Calculations on Zr4PdPtSi4 (space group C2/m) with DFT-PBEsol yield an average volume per atom of 16.6 Å3/atom.
Calculations on AcAg$_{2}$BS$_{4}$ (space group I222) (-3.6% uniaxial strain along [100], other dimensions held) with DFT-HSE06 (remark: doubtful) yield an E$_{strain}$ of 10.34 meV atom⁻¹ and a uniaxial tensile stress (negative in compression) of -4.691 GPa.
Calculations on ScIrCo$_{4}$ (space group F-43m) with SevenNet-l3i5 (machine-learned potential) yield a bulk elastic modulus of 166 GPa.
Calculations on MnPtCu$_{2}$ (space group I4/mmm) (+4.5% uniaxial strain along [110], other dimensions held) with DFT-HSE06 yield a calculated bandgap of 0.00 eV.
Calculations on Au2HgGeTe4 (space group I-42m) with DFT-PBEsol yield a calculated bandgap of 0.00 eV.
With DFT-PBEsol, we obtain for In$_{2}$AlAs$_{2}$P (space group Cm) (remark: without LO-TO splitting) a top zone-centre optical mode of 407 cm-1.
Calculations on CsRb$_{3}$AuICl$_{2}$ (space group Pm) with DFT-PBEsol yield a heat of formation of -1.41 eV/atom.
Calculations on ordered Mg$_{0.8}$Zn$_{0.2}$O (space group I4/m) (+1% biaxial strain in the (100) plane) with DFT (LDA) yield an E$_{strain}$ of 1.998 meV atom⁻¹ and a mean in-plane stress σ$_{∥}$ (positive = tensile) of 3.419 GPa.
With SevenNet-0 (machine-learned potential), we obtain for Ce$_{2}$AuZnSi$_{2}$ (space group P-6m2) an average volume per atom of 21.3 Å3/atom.
Calculations on Ru$_{2}$NiAl$_{3}$ (space group Cmmm) with mBEEF yield a density of states within about 0.2 eV of the Fermi energy of 0.229 states/eV per atom.
Calculations on Mg$_{2}$Zn$_{3}$CdSe$_{2}$Te$_{4}$ (space group C2) with DFT-PBEsol (remark: doubtful) yield a mean electronic dielectric constant ε$_{∞}$ of 7.440 and a long-wavelength index of refraction (isotropic average) of 2.728.
Calculations on AlBN$_{2}$ (space group Cm) (+1.5% biaxial strain in the (001) plane) with DFT (LDA) yield an average volume per atom of 9.0 Å3/atom.
With DFT-r2SCAN, we obtain for Mg2SeTe (space group P3m1) (-1% biaxial strain in the (0001) plane) an a-axis length of 4.347 angstrom, a c-axis lattice parameter of 7.196 angstrom, a crystallographic density D$_{x}$ of 3.598 g/cm^3, a ⟨d$_{NN}$⟩ of 2.623 angstrom, a minimum distance from Te to its nearest neighbors of 2.734 angstrom and a maximum first-shell bond length around tellurium of 2.797 angstrom.
Calculations on Mn$_{2}$CoGa (space group F-43m) (+3.6% biaxial strain in the (001) plane, other dimensions held) with DFT-HSE06 yield a net spin moment of 2.60 μB/atom. In the lab, unstrained Mn2CoGa (F-43m) shows a saturation moment per atom of 0.505 μB (polycrystal, SQUID magnetometry at 5 K in 5 T).
With DFT-PBEsol, we obtain for SrAg2SiS4 (space group I222) a min. optical phonon freq. at Γ (imag. as negative) of 51.70 cm-1.
Calculations on SiGe9 (space group I-4m2) (-1.6% uniaxial strain along [110]) with DFT-r2SCAN yield an average volume per atom of 22.3 Å3/atom.
Calculations on K$_{2}$ZrClI$_{3}$Br$_{2}$ (space group Cm) with PBE0 yield a Voigt–Reuss–Hill shear modulus of 3.11 GPa, a VRH-averaged elastic modulus E of 7.99 GPa, an isotropic Poisson ratio (VRH) of 0.285, a longitudinal wave velocity of the polycrystalline aggregate of 1.737 km/s, an isotropic aggregate V$_{S}$ of 0.953 km/s and an elastic Debye temperature θ$_{D}$ of 92.36 K.
With DFT-HSE06, we obtain for AuLiCuPSe4 (space group I-4) (+1.5% uniaxial strain along [001]) an average transverse strain of -0.530 %.
Calculations on Zr$_{2}$In (space group P6$_{3}$/mmc) with vdW-DF-C09 yield a min. optical phonon freq. at Γ (imag. as negative) of 62.56 cm-1.
Calculations on MgGa$_{2}$HfO$_{6}$ (space group R3) with DFT-HSE06 yield an electron effective mass m* of 0.37 m₀.
With r²SCAN+D3(BJ)+SOC, we obtain for La$_{2}$RhCuC (space group P4/mmm) an average volume per atom of 21.4 Å3/atom.
Calculations on ScTiFe$_{4}$ (space group F-43m) with DFT-HSE06 (remark: doubtful) yield a density of states within about 0.2 eV of the Fermi energy of 0.149 states/eV per atom, a spin polarisation near the Fermi level of 51.27 % and a highest spin moment of any atom of 2.753 μ_B.
Calculations on AuRhF$_{4}$ (space group Cmmm) with rVV10 yield a min. optical phonon freq. at Γ (imag. as negative) of -75.27 cm-1.
With DFT-PBEsol, we obtain for ordered Si$_{0.4}$Ge$_{0.6}$ (space group C2/m) a min. optical phonon freq. at Γ (imag. as negative) of 73.19 cm-1, a directionally averaged lattice thermal conductivity κ$_{L}$ at room temperature of 36.08 W/mK and an orientation-averaged phonon thermal conductivity at room temperature for isotopically pure material of 39.53 W/mK.
With r²SCAN+D3(BJ), we obtain for Na$_{2}$AcYS$_{4}$ (space group P2/m) a calculated bandgap of 2.81 eV.
With DFT-PBEsol, we obtain for Cs$_{2}$BaZn$_{2}$Se$_{4}$ (space group C2/m) (remark: doubtful) a m$_{h}$* (harmonic average over directions) of 0.704 m₀.
With DFT-r2SCAN, we obtain for Rb$_{2}$LaBiTe$_{2}$S$_{2}$ (space group P2/m) a heat of formation of -1.36 eV/atom.
With r²SCAN+SOC, we obtain for Ti$_{8}$Hg (space group I4/mmm) a density of states within about 0.2 eV of the Fermi energy of 1.218 states/eV per atom.
Calculations on SiC (silicon carbide) (space group Imm2) with DFT (LDA) (remark: doubtful) yield a density of states within about 0.2 eV of the Fermi energy of 0.046 states/eV per atom.
With DFT-PBEsol, we obtain for Ga$_{7}$PSb$_{6}$ (space group I-4m2) (remark: doubtful: the gap is so narrow that the bands may be crossed or inverted) a calculated minimum direct band gap of 0.022 eV.
Calculations on HfSn$_{2}$S$_{3}$Se$_{3}$ (space group R3) with MACE-MPA-0+D3(BJ) (machine-learned potential) (remark: without LO-TO splitting) yield a top zone-centre optical mode of 299 cm-1.
With DFT-r2SCAN, we obtain for Ca$_{2}$In (space group I4/mmm) (remark: doubtful: two programs disagree under PBEsol) a c-axis lattice parameter of 13.68 angstrom.